triclinic TiTa₂O₆ (No. 2), spin polarisation off; DFT (r2SCAN); volume: 11.4 Å³ per atom
SrNb2O3(PO4)2 (R-3c); hybrid DFT (HSE06); volume: 13.4 Å³ per atom
double perovskite Cs₂AgAsCl₆; r2SCAN+rVV10; volume: 27.7 Å³ per atom
tetragonal LaScPt (No. 129); DFT (r2SCAN); volume: 25.0 Å³ per atom
AlV3O9 (C2/c); r2SCAN+rVV10; volume: 14.2 Å³ per atom
monoclinic Li₅ScO₄ (No. 10); DFT (r2SCAN); volume: 8.8 Å³ per atom
1T-ZrTe2 (P-3m1); r2SCAN+D4; volume: 31.5 Å³ per atom
monoclinic InAl₇N₈ (No. 8); r2SCANh; volume: 10.9 Å³ per atom
orthorhombic Rh₂TeO₆ (No. 58); r2SCAN+U; volume: 10.8 Å³ per atom
orthorhombic Rb₃InBi₂ (No. 72); DFT (r2SCAN); volume: 46.5 Å³ per atom
YSc4Zr (Amm2); DFT-PBEsol; volume: 24.5 Å³ per atom
rhombohedral AgTaWO₆ (No. 146); r2SCAN+rVV10; volume: 12.7 Å³ per atom
BaPd2O4 (I41/a); DFT (r2SCAN); volume: 14.6 Å³ per atom
cubic Ru₂NbAl (No. 225); DFT (r2SCAN); volume: 14.6 Å³ per atom [expt.: volume 14.43 Å³/atom (diffraction)]
Ni2B (I4/mcm); DFT (r2SCAN); volume: 8.5 Å³ per atom [expt.: volume 8.82 Å³/atom (diffraction)]
ScSbSe2 (R-3m); r2SCAN+rVV10; volume: 26.4 Å³ per atom